Calculated properties

| crystal | symmetry | theory | remark | result | experiment |
|---|---|---|---|---|---|
| Ba2CuAlS4 | I-4 | HSE06 | - | calculated minimum direct energy gap 2.67 eV; crystal density 4.17 g/cm³; formation energy ΔEcp relative to the most competing phases 99 meV/atom | - |
| CuVCl3 | No. 167 | r2SCAN+U | - | calculated minimum direct energy gap 2.66 eV | - |
| monoclinic sodium metathioantimonite | - | HSE06 | - | calculated minimum direct energy gap 1.30 eV | NaSbS2 (alloy, Fm-3m): smallest direct gap 2.0 eV (film, optical absorption) |
| CaMnN2 | No. 166 | HSE06 | - | calculated minimum direct energy gap 2.59 eV; crystal density 4.74 g/cm³ | - |
| Pr4S5F2 | No. 12 | HSE06 | 4f levels left out | calculated minimum direct energy gap 1.92 eV | - |
| cubic lead titanium oxide | No. 221 | HSE06 | - | calculated minimum direct energy gap 2.74 eV | - |
| PbYCuS3 | No. 62 | r2SCAN | - | calculated minimum direct energy gap 1.89 eV | - |
| Lu3AuO4 | No. 63 | HSE06 | - | calculated minimum direct energy gap 2.26 eV | - |
| Ba2CrF6 | No. 2 | r2SCAN+U | - | calculated minimum direct energy gap 2.29 eV | - |
| PbMgGe2O6 | No. 147 | HSE06 | - | calculated minimum direct energy gap 4.84 eV | - |
| Na2LiBe3As3 | No. 187 | HSE06 | - | calculated minimum direct energy gap 1.42 eV | - |
| ordered W0.5Mo0.5F3 | No. 123 | HSE06 | - | calculated minimum direct energy gap 3.16 eV; crystal density 4.78 g/cm³ | - |